Calculated properties

compound & space group & system & theory & remark & result & observed \\
\hline
Sr$_4$P$_2$ClI & R$\bar{3}$m, rhombohedral & - & M06-HF & - & calculated direct band gap 5.794 eV & - \\
F$_6$NaRhSr & P312, no. 149 & +2.4% biaxial (0001) strain at constant perpendicular cell length & DD-RSH-CAM & doubtful: the step to a band edge, which was taken from another method's bands, may not hold here & calculated electronic band gap 9.42 eV & - \\
Cu7Fe & I4/mmm & - & optB88-vdW & - & net spin moment 0.00 Bohr magnetons per atom & - \\
Al$_3$GaMg$_2$O$_8$ & R3m, rhombohedral & (10$\bar{1}$0) plane strained biaxially by +2.4%, remaining dimensions unchanged & evGW0@r²SCAN & - & calculated electronic band gap 6.22 eV & - \\
K2LiAlH6 & Fm-3m & - & DFT-HSE06 & - & calculated direct band gap 4.017 eV; hole effective mass m$_h$* harmonically averaged over directions 0.608 mₑ; median optical transition energy E$_{med}$ 8.066 eV & - \\
SnAuCu & I4/mmm, tetragonal & uniaxially strained by +2.4% along [100] & DFT-HSE06 & - & near-Fermi-level density of states (DOS, window half-width ≈ 0.2 eV) 0.248 states/eV per atom; E(ε) − E(0) 3.179 meV atom⁻¹; uniaxial stress σ (positive in tension) 2.238 GPa & - \\
D1a Ni$_4$W & - & - & DFT-PBEsol & - & second-order elastic constant C$_{33}$ 353.2 GPa; second-order elastic constant C$_{44}$ 159.6 GPa; ν (Hill average) 0.319; polycrystalline longitudinal sound velocity 5.773 km s⁻¹; transverse acoustic velocity v$_T$ in polycrystalline form 2.975 km s⁻¹; Debye temperature Θ$_D$ from the average sound velocity 442.3 K & - \\
C$_7$H$_4$BrNO & P2$_1$, monoclinic & under 1 GPa & r²SCAN0 & - & calculated direct band gap 4.410 eV & - \\
In$_2$AuNi$_3$ & P6/mmm, hexagonal & (0001) biaxial strain, ε = -1.6% & TPSS & - & near-Fermi-level density of states (DOS, window half-width ≈ 0.2 eV) 0.793 states/eV per atom; E(ε) − E(0) 8.090 meV atom⁻¹; mean in-plane normal stress in the tension-positive convention -4.707 GPa & - \\
Mg4Au8Al3Si & Pm-3m & - & DFT (LDA) & - & near-Fermi-level density of states (DOS, window half-width ≈ 0.4 eV) 0.304 states/eV per atom & - \\
Cu$_2$Ge & Fm$\bar{3}$m, cubic & - & DFT-r2SCAN & - & formation enthalpy 0.15 eV/atom & - \\
Ru$_4$Zr$_2$NbGe$_2$Si$_2$ & Immm, orthorhombic & - & r²SCAN+D3(BJ) & - & formation enthalpy -0.71 eV/atom & - \\
Pb$_3$MgTeS$_2$Se & P1, triclinic & under 1.5 GPa & DFT-PBEsol & - & calculated electronic band gap 0.26 eV & - \\
GdRbS$_2$ & P6$_3$/mmc, hexagonal & - & MACE-MPA-0 (machine-learned potential) & - & atomic volume 28.5 A^3/atom & GdRbS2 (R-3m): volume 27.71 Å³/atom (293 K, diffraction) \\
B$_3$P$_2$As & Pmm2, orthorhombic & - & DFT-PBEsol & - & maximum first-shell B–neighbour separation r$_{max}$ 2.059 Å & - \\
GaMnSm & P4/nmm, tetragonal & - & DFT-PBEsol & - & calculated electronic band gap 0.00 eV & - \\
SnU & R$\bar{3}$m, rhombohedral & uniaxially strained by +2.4% along [0001] & SOGGA & - & atomic volume 22.6 A^3/atom & - \\
Ta3Co7NiAl & P3m1 & - & PET-OMat-S (machine-learned potential) & - & formation enthalpy -0.25 eV/atom & - \\
CrMn$_2$ZnO$_6$ & R3, rhombohedral & - & DFT-PBEsol & - & cell length a 4.940 Å; c-axis length 13.53 Å; volumetric mass density 5.629 g/cc; average nearest-neighbour interatomic distance 1.920 Å & - \\
IrCo5Pt2 & Amm2 & - & r²SCAN+rVV10 & - & net spin moment 1.42 Bohr magnetons per atom & - \\
Ga$_2$AgNiZn$_4$ & P4/mmm, tetragonal & - & DFT-r2SCAN & - & atomic volume 14.8 A^3/atom & - \\
HgNi$_6$Mn & P4/mmm, tetragonal & - & SevenNet-l3i5 (machine-learned potential) & - & second-order elastic constant C$_{44}$ 85.35 GPa; ν (Hill average) 0.352; polycrystalline longitudinal sound velocity 4.522 km s⁻¹; transverse acoustic velocity v$_T$ in polycrystalline form 2.159 km s⁻¹; Debye temperature Θ$_D$ from the average sound velocity 315.4 K & - \\
AlBiCl$_6$ & R$\bar{3}$, rhombohedral & - & vdW-DF-cx & - & Voigt–Reuss–Hill shear modulus 20.91 GPa; aggregate Young's modulus Y (VRH) 52.82 GPa; second-order elastic constant C$_{11}$ 64.43 GPa; second-order elastic constant C$_{12}$ 19.30 GPa; second-order elastic constant C$_{13}$ 25.90 GPa & - \\
Bi$_2$HgHf$_6$ & P$\bar{6}$2m, hexagonal & keeping the Hf$_6$ZnBi$_2$ lattice & DFT-r2SCAN & - & near-Fermi-level density of states (DOS, window half-width ≈ 0.2 eV) 0.496 states/eV per atom & - \\
BSb & P4$_2$/mnm, tetragonal & +1.2% shear deformation between [110] and [001] & TASK & - & hole effective mass m$_h$* harmonically averaged over directions 0.236 mₑ & - \\
SrVF6 & R-3m & spins alternating (10-10) planes & DFT-PBEsol & - & volumetric mass density 4.146 g/cc; average nearest-neighbour interatomic distance 1.947 Å & - \\
Mg$_3$Au$_4$Mn & I4/mmm, tetragonal & (001) plane strained biaxially by +2.25%, remaining dimensions unchanged & DFT-r2SCAN & - & calculated electronic band gap 0.00 eV & - \\
ZnSr$_2$O$_3$ & P$\bar{3}$m1, trigonal & - & LMBJ & - & calculated direct band gap 4.844 eV & - \\
Ag$_2$NiFe & P4mm, tetragonal & - & PBEsol+SOC & - & near-Fermi-level density of states (DOS, window half-width ≈ 0.2 eV) 0.861 states/eV per atom; maximum atom-resolved spin moment 2.741 μB; maximum magnitude of the site-projected orbital moment 0.076 μB & - \\
Al$_{12}$Ru$_3$Fe & Amm2, orthorhombic & - & SG4 & - & atomic volume 16.6 A^3/atom & - \\
Ag2AlBO4 & I-4 & - & vdW-DF2 & - & calculated direct band gap 1.266 eV & - \\
CrNi2Al3 & P4/mmm & +2% biaxial strain in the (001) plane & BEEF-vdW & not the ground state & calculated electronic band gap 0.00 eV & - \\